{"formula": "Cs4(CN)Br3", "sg": "R3m", "case": "(31-42) surface", "xc": "r2SCAN", "specific surface energy [J m⁻²]": 0.15}
{"formula": "Tl2TeO6", "sg": "P212121", "xc": "HSE06", "bulk modulus calculated with the HSE06 hybrid functional [GPa]": 136, "HSE06 shear modulus G [GPa]": 42, "HSE06 Young's modulus [GPa]": 115}
{"formula": "Cu2FeCrO4", "sg": "P2/m", "xc": "r²SCAN+U", "average volume per atom [Å³/atom]": 11.2}
{"formula": "Pa2Ti2Sn4O13", "sg": "P1", "xc": "r2SCAN", "average volume per atom [Å³/atom]": 15.6}
{"formula": "Cs2Mg3H8", "sg": "C2/m", "xc": "r2SCAN", "net magnetization [Bohr magnetons per atom]": 0.00}
{"formula": "Ca2Ti5O12", "sg": "P-1", "xc": "TASK", "calculated difference between the minimum direct gap and the fundamental gap with the TASK functional [eV]": 0.15}
{"formula": "LiAlH4", "sg": "P21212", "case": "(1 1 0) face", "xc": "r2SCAN", "specific surface energy [J m⁻²]": 0.46}
{"formula": "WReC2", "sg": "P-6m2", "xc": "r2SCAN", "net magnetization [Bohr magnetons per atom]": 0.00}
{"formula": "NaSrCd2GeBi", "sg": "P3m1", "xc": "r²SCAN+rVV10", "crystal density [g/cc]": 6.49, "energy above the lowest-energy combination of other phases [meV atom⁻¹]": 31, "cohesive energy (E_coh) [eV per atom]": 2.52, "density of states at the Fermi energy [per eV per atom]": 0.01}
{"formula": "CaAgSb", "sg": "Pnma", "xc": "r²SCAN+rVV10", "formation enthalpy [eV per atom]": -0.80}
{"formula": "I-Cu2WS4", "xc": "r²SCAN+rVV10", "net magnetization [Bohr magnetons per atom]": 0.00}
{"formula": "NiCr2ZrO6", "sg": "Pc", "xc": "r²SCAN+U", "volume magnetization μ0M [T]": 0.12, "energy of the lowest non-ferromagnetic order relative to the ferromagnetic state [meV per magnetic atom]": -43}
{"formula": "SrAg3GaSe4", "sg": "Pnma", "xc": "r2SCAN", "average volume per atom [Å³/atom]": 26.5}
{"formula": "Sr5Bi6NiO12Br6", "sg": "Amm2", "xc": "r²SCAN+rVV10", "formation enthalpy [eV per atom]": -2.00}
{"formula": "YInW2N6", "sg": "P21/c", "xc": "r2SCAN", "calculated minimum vertical gap between the valence and conduction bands [eV]": 2.40}
{"formula": "Ir3MoO8", "sg": "Immm", "xc": "r2SCAN", "shear elastic modulus [GPa]": 100, "Young's modulus [GPa]": 269}
{"formula": "Li2MgCdHfO5", "sg": "P1", "xc": "r2SCAN", "calculated VBM–CBM gap [eV]": 3.31}
{"formula": "Cu22BeAl4", "sg": "F-43m", "xc": "r2SCAN", "crystal density [g/cc]": 7.90, "energy above the lowest-energy combination of other phases [meV atom⁻¹]": 56, "cohesive energy (E_coh) [eV per atom]": 3.92, "density of states at the Fermi energy [per eV per atom]": 0.31}
{"formula": "SO2", "sg": "Aea2", "xc": "r²SCAN+rVV10", "crystal density [g/cc]": 2.09, "cohesive energy (E_coh) [eV per atom]": 3.99, "experimental value": "SO2 (phase not stated): density = 1.9 g/cm³"}
{"formula": "Y2Ti2Si3", "sg": "C2/c", "xc": "r2SCAN", "largest site-resolved magnetic moment [μB]": 0.90, "volume magnetization μ0M [T]": 0.16, "absolute spin polarisation at the Fermi level [%]": 5, "energy of the lowest non-ferromagnetic order relative to the ferromagnetic state [meV per magnetic atom]": 4}
{"formula": "MgTiNb2", "sg": "Pm", "xc": "r2SCAN", "formation enthalpy [eV per atom]": 0.02}
{"formula": "Nb5As4", "sg": "I4/m", "case": "(120) surface", "xc": "PBEsol", "work function [eV]": 4.00}
{"formula": "As2O3", "sg": "P321", "xc": "HSE06+D3", "calculated VBM–CBM gap [eV]": 3.94, "experimental value": "As2O3 (monoclinic, P21/c): band gap = 4.0 eV"}
{"formula": "Ba8MgCr2TiRu4O24", "sg": "P4/mmm", "xc": "r2SCAN", "magnetisation with non-collinear order allowed [T]": 0.10, "net magnetisation per magnetic atom with non-collinear spins allowed [μB]": 0.73}
{"formula": "TiO(CO3)", "sg": "P21/c", "xc": "r²SCAN+rVV10", "average volume per atom [Å³/atom]": 10.7}
{"formula": "CoBr2", "sg": "Pnma", "xc": "r²SCAN+rVV10", "formation enthalpy [eV per atom]": -0.61, "experimental value": "CoBr2 (CdI2 type, P-3m1): formation enthalpy = -55 kcal/mol, or -0.795 eV/atom"}
{"formula": "MoCrB4", "sg": "R3m", "xc": "r2SCAN", "net magnetization [Bohr magnetons per atom]": 0.00}
{"formula": "CaSiO3", "sg": "Imma", "xc": "r2SCAN", "crystal density [g/cc]": 4.24, "energy above the lowest-energy combination of other phases [meV atom⁻¹]": 194, "cohesive energy (E_coh) [eV per atom]": 6.14, "experimental value": "CaSiO3 (phase not stated): density = 2.915 g/cm³ (293 K)"}
{"formula": "ZnSnSiO5", "sg": "P21/c", "xc": "r²SCAN+rVV10", "formation enthalpy [eV per atom]": -2.25}
{"formula": "InTi3N5", "sg": "Pm", "xc": "r2SCAN", "average volume per atom [Å³/atom]": 14.0}
{"formula": "inverse trirutile Cr2TeO6", "xc": "r²SCAN+U", "average volume per atom [Å³/atom]": 10.4, "experimental value": "volume = 10.35 Å³/atom (diffraction)"}
{"formula": "LiVTe2", "sg": "C2/m", "case": "double counting: fixed, bands: r2scan, kelvin: 600", "xc": "r²SCAN+DMFT at 600 K with a fixed double counting, paramagnetic", "band gap of the paramagnetic state from DMFT [eV]": 0.0, "largest long-time local moment (z component, paramagnetic DMFT) [μB]": 2.30, "maximum instantaneous local moment along a single axis (DMFT) [μB]": 2.62}